We ran HSE06+D3 on Ag2PbSeS2 in Cmc21 and found that its computed lowest direct bandgap is 0.24 eV, its computed Eg (with SOC) is 0.25 eV, its crystal density is 6.16 g/cm³ and its energy relative to the most stable decomposition products is 183 meV/atom.
When TiSnO4 in I41md is calculated with HSE, the computed lowest direct bandgap is 3.44 eV.
When ordered BeSn0.5Ge0.5P2 in I-4 is calculated with HSE, the computed lowest direct bandgap is 1.83 eV, the crystal density is 3.73 g/cm³ and the energy relative to the most stable decomposition products is 18 meV/atom.
We ran HSE on GeAs2Se4 in R-3m and found that its computed lowest direct bandgap is 0.85 eV.
We ran HSE on α-PbAlO(BO3) and found that its computed lowest direct bandgap is 4.16 eV and its computed Eg (with SOC) is 3.86 eV.
We ran HSE on Y3InO6 in Ia-3 and found that its computed lowest direct bandgap is 4.09 eV, its computed Eg (with SOC) is 4.04 eV, its crystal density is 5.50 g/cm³ and its energy relative to the most stable decomposition products is 28 meV/atom. Experimentally, Y1.5In0.5O3 (alloy, Ia-3) has a band gap of 4.7 eV (film, UV-vis transmission).
When Tl2SrO4 in Pnma is calculated with HSE, the computed lowest direct bandgap is 1.18 eV and the computed Eg (with SOC) is 1.16 eV.
We ran HSE on rutile GeO2 in P42/mnm and found that its computed lowest direct bandgap is 3.74 eV. Experimentally, it has a band gap of 4.68 eV (rutile, 10 K, optical absorption).
We ran HSE on CdZn2O3 in Cc and found that its computed lowest direct bandgap is 1.72 eV and its computed Eg (with SOC) is 1.72 eV.
We ran HSE on olivine-type LiInGeO4 and found that its computed lowest direct bandgap is 4.26 eV and its computed Eg (with SOC) is 4.26 eV.
When BaZnBe2O4 in P-62c is calculated with HSE, the computed lowest direct bandgap is 4.38 eV, the computed Eg (with SOC) is 4.36 eV, the crystal density is 4.91 g/cm³ and the energy relative to the most stable decomposition products is 45 meV/atom.
We ran HSE on zinc blende GaAs in F-43m and found that its computed lowest direct bandgap is 1.36 eV and its computed Eg (with SOC) is 1.24 eV. As measured, GaAs (F-43m) has a band gap of 1.43 eV (sphalerite, at Γ) and a band gap of 1.43 eV (zincblende).